At the PBE level, Cr3VC4 [Pmmm, orthorhombic] (cell parameters taken from VCr3N4) shows a calculated bandgap energy of 0.00 eV.

According to r²SCAN, zinc-blende cadmium(II) sulfide has a volume per atom of 25.5 Å^3/atom. Experimentally, CdS (F-43m) has a volume of 24.81 Å³/atom (diffraction).

At the vdW-DF2 level, Ti4HfC2N3 [R3m, rhombohedral] (biaxially strained by -0.5% in the (0001) plane) shows a DOS near EF (about ±0.2 eV) of 0.300 states/eV per atom.

According to PBE, Mn2YO4 [C2/c, monoclinic] (biaxially strained by -1% in the (001) plane) (remark: not the ground state) has a net magnetic moment μ of 1.29 μ_B/atom.

At the r²SCAN level, an ultrathin sheet of NbSe2 (niobium(IV) selenide) (strained +1% along both in-plane axes) shows a mean NN distance of 2.615 Å, a geometric thickness (center to center of the outermost atoms) of 3.298 Å, a shortest Se–neighbor distance in the first coordination shell of 2.615 Å and a first-shell Se bond distance (max.) of 2.615 Å.

According to Tersoff (force field), ordered Ge0.9Si0.1 [I-4m2, tetragonal] ([001], [110] shear strain component = +2.25%) has a strain energy of 2.378 meV atom⁻¹ and a shearing stress (τ) of 1.511 GPa.

According to LAK, Al2CoRu [P4/mmm, tetragonal] has a DOS near EF (about ±0.2 eV) of 0.432 states/eV per atom and an avg. Fermi velocity vF of 4.989 10⁵ m/s.

According to revPBE+D3, sinoite (disilicon dinitride oxide) (pressurized to 10 GPa) has a hole effective mass mh* harmonically averaged over directions of 1.512 m_e.

According to LDA, MoCrN2 [P-6m2, hexagonal] (remark: not the ground state) has a net magnetic moment μ of 0.21 μ_B/atom.

According to SevenNet-l3i5+D3(BJ) (machine-learned potential), Ba2SrSn3O9 [P4/mmm] has a volume per atom of 14.2 Å^3/atom.

At the PBEsol level, corundum-type In2O3 [R-3c] (+2% biaxial strain in the (0001) plane, other dimensions held) shows a mean NN distance of 2.162 Å, a shortest In–neighbor distance in the first coordination shell of 2.162 Å and a first-shell In bond distance (max.) of 2.283 Å.

At the PBEsol level, ordered Ga0.25Al0.75N [P3m1, trigonal] shows a volume per atom of 10.7 Å^3/atom.

At the PBEsol level, an ultrathin sheet of SnMgO2 (remark: doubtful) shows an E_vac − E_CBM of 1.21 eV.

At the PBEsol level, Mg2GeSiP4 [I-4, tetragonal] (pressurized to 10 GPa) shows a cell parameter a of 5.941 Å, a c-axis lattice parameter of 8.232 Å, a density of 3.122 g cm⁻³, a mean NN distance of 2.258 Å and an average of the 4 shortest interatomic distances from the P site of 2.345 Å.

At the PBEsol level, WPdBa2O6 [Fm-3m, cubic] shows an isotropic Poisson ratio (VRH) of 0.445.

At the HSE06 level, calcite-type aluminium orthoborate shows a calculated bandgap energy of 7.93 eV.

At the PBE0 level, HfGeSi2O8 [I-4m2, tetragonal] (biaxially strained by -1% in the (001) plane) shows a calculated Eg (direct) of 4.123 eV.

At the PBEsol level, Mo2W2TaC5 [P3m1, trigonal] ([1-100], [0001] shear strain component = +4.5%) shows a DOS near EF (about ±0.2 eV) of 0.294 states/eV per atom.

At the PET-OMAD-S (machine-learned potential) level, tetragonal zirconium oxide sulfide (uniaxial strain ∥ [110]: -3%) shows a volume per atom of 13.2 Å^3/atom. Experimentally, unstrained ZrOS (P213) has a volume of 15.40 Å³/atom (diffraction).

According to AM05, Co (cobalt metal) [Fm-3m, cubic] has a net magnetic moment μ of 1.64 μ_B/atom. In the lab, it shows a saturation moment per atom of 1.75 μB (fcc, 0 K).

At the MACE-MPA-0 (machine-learned potential) level, CuBiH4 [Cmmm] (remark: doubtful: it includes the strain energy of another functional's geometry) shows a formation energy from the elements of 0.39 eV/atom.

According to mBJ, CuCrO2 (copper(I) chromite) [C2/m, monoclinic] ((001) biaxial strain, ε∥ = +1%, ε⊥ = 0) has a calculated bandgap energy of 1.94 eV. When unstrained CuCrO2 (R-3m) is measured, the band gap is 3.2 eV.

At the PET-MAD-S 1.6 (machine-learned potential) level, MoW2Si6 [C222, orthorhombic] (biaxially strained by +0.8% in the (001) plane) shows a volume per atom of 13.4 Å^3/atom.

At the PBEsol level, ordered GaP0.5Sb0.5 [P-4m2, tetragonal] (biaxially strained by +0.5% in the (001) plane) shows a cell parameter a of 4.096 Å, a c-axis lattice parameter of 5.766 Å, a density of 5.015 g cm⁻³, a mean NN distance of 2.464 Å, a shortest Sb–neighbor distance in the first coordination shell of 2.596 Å and a first-shell Sb bond distance (max.) of 2.596 Å.

According to PET-OMat-S (machine-learned potential), Nb2HfN3 [P4/mmm, tetragonal] has a volume per atom of 11.3 Å^3/atom.

At the CHGNet 0.3.0 (machine-learned potential) level, V3GeS4O [P-6m2] shows a lowest ω_opt(Γ) (< 0 if imaginary) of 100.3 1/cm.

At the PBE+U level, Pb4Fe7V2O17 [P1, triclinic] shows a volume per atom of 13.4 Å^3/atom.

According to PET-OMAD-S (machine-learned potential), TiWO4 [Cmmm, orthorhombic] (remark: without LO-TO splitting) has a highest phonon wavenumber at q = 0 (without LO–TO splitting) of 693 1/cm.

At the LDA level, CdBaAsF [P4/nmm, tetragonal] (uniaxial strain ∥ [001]: +2%) shows a calculated bandgap energy of 0.93 eV.

According to PBE+D3(BJ), SnGeSiN4 [Pm, monoclinic] (biaxially strained by -1% in the (001) plane) has a calculated bandgap energy of 1.55 eV.

At the GLLB-SC level, an ultrathin sheet of Bi2BrICl4 (strained +1% along both in-plane axes) shows an effective mass of electrons of 0.81 m_e.

At the PBE0@PBE level, ordered WSe1.75Te0.25 [P3m1, trigonal] (biaxially strained by -1.5% in the (0001) plane) shows a calculated bandgap energy of 1.78 eV.